First-principles data

Within r²SCAN, CrPt4CoP (space group P4/mmm) is found to have a DOS within ~0.2 eV of EF of 0.616 states/eV per atom, a spin polarisation of the electronic states near the Fermi level of 55.56 % and a maximum local spin moment of 3.064 μB.

Co4Si (space group I4/m) (120° spiral spin structure) was studied in PBEsol, where its net spin moment equals 0.0 μ_B/atom.

BaSrGa6AlIn (space group Imm2) ((010) plane strained biaxially by +2%) was studied in PBEsol (remark: doubtful), where its DOS within ~0.4 eV of EF equals 0.295 states/eV per atom and its E_strain equals 4.554 meV atom⁻¹.

ScB3N4 (space group P-43m) (P-43m order) was studied in PBEsol, where its median photon energy hν for optical transitions equals 8.059 eV.

Within BEEF-vdW, CrNi2Al3 (space group P4/mmm) (remark: not the ground state) is found to have a DOS within ~0.4 eV of EF of 0.612 states/eV per atom and a maximum local spin moment of 2.112 μB.

Li6TaBiO8 (space group Fmm2) (under uniaxial strain of -2% in the [010] direction) was studied in r2SCAN+SOC, where its electron effective mass m* equals 1.11 mₑ.

rock-salt ZnS (space group Fm-3m) was studied in PBEsol, where its mean atomic volume equals 16 Å^3/atom. In the lab, ZnS (P63mc) shows a volume of 19.81 Å³/atom (diffraction).

La4AsS7 (space group P-4m2) was studied in HISS, where its mean atomic volume equals 23 Å^3/atom.

Within MACE-MPA-0 (machine-learned potential), Sc3HfCd4 (space group P4/mmm) is found to have a heat of formation of -0.2 eV atom⁻¹.

Cr3GaC2 (space group P63/mmc) (under uniaxial strain of -0.5% in the [11-20] direction) was studied in PBEsol+DMFT, where its largest lasting magnetic moment of any d shell in the paramagnetic regime equals 0.524 μB, its largest instantaneous d-shell moment m_inst equals 1.976 μB and its m*/m_band equals 1.463.

Ag4AlGa3Te8 (space group C2) was studied in PBEsol+D3, where its electron effective mass m* equals 0.05 mₑ.

YTiPt6 (space group P4/mmm) was studied in HSE06, where its calculated Eg equals 0.0 eV.